Computed values

- NaC10NF14 (space group P-1): DFT-HSE06 calculated energy band gap 5.11 eV
- RbNp(PO4)2 (space group P-3): DFT-HSE06 calculated energy band gap 3.13 eV
- Mn2TiSe6 (space group C2/m): DFT-HSE06 calculated energy band gap 0.11 eV
- C30H14CuF8O4 (space group P-1): DFT-HSE06 calculated energy band gap 3.73 eV
- BiTeO4 (space group Cc): DFT-HSE06 calculated energy band gap 3.82 eV
- RbPa2Se5 (space group Immm): DFT-HSE06 calculated energy band gap 0.00 eV
- Eu(H2PO4)2·H2O (space group P-1): DFT-HSE06 calculated energy band gap 2.66 eV
- C8H4N8Tl2 (space group C2/c): r2SCAN+rVV10 calculated energy band gap 3.17 eV
- TlBa2PuF8 (space group I-4m2): DFT-r2SCAN calculated energy band gap 0.92 eV
- Np2Rh2In (space group P4/mbm): DFT-r2SCAN calculated energy band gap 0.00 eV
- CaCoOS (space group P63mc): DFT-HSE06 calculated energy band gap 3.33 eV
- Cs2Bi2PaTe6 (space group C2/m): r2SCAN+rVV10 calculated energy band gap 0.90 eV
- PtZn7 (space group Fm-3m): DFT-r2SCAN calculated energy band gap 0.00 eV
- NaAgMnBr6 (space group P312): r2SCAN+U+rVV10 calculated energy band gap 0.18 eV
- La7AgMn8O24 (space group Pm-3m): DFT-HSE06 calculated energy band gap 0.00 eV
- Sr4Fe3InO12 (space group Im-3m): DFT-HSE06 calculated energy band gap 0.00 eV
- Na3VO3Se (space group R3c): DFT-r2SCAN calculated energy band gap 3.16 eV
- CaCo(SO4)2 (space group C2/m): DFT-HSE06 calculated energy band gap 5.03 eV
- Na3CdIn3Cl8 (space group R-3m): r2SCAN+rVV10 calculated energy band gap 2.57 eV
- YZr8 (space group I4/mmm): DFT-r2SCAN calculated energy band gap 0.00 eV
- CsCl-type RbI (space group Pm-3m): DFT-HSE06 calculated energy band gap 4.56 eV [experiment: RbI (rocksalt, Fm-3m): band gap = 6.1 eV]
- CrVO4-type vanadium(III) phosphate: GW (G₀W₀@r2SCAN) calculated energy band gap 2.76 eV
- BaCu2V2O8 (space group I-42d): DFT-HSE06 calculated energy band gap 3.61 eV
- FeSi-type RuSi (space group P213): DFT-HSE06 calculated energy band gap 0.74 eV [experiment: band gap = 0.26 eV (electrical transport)]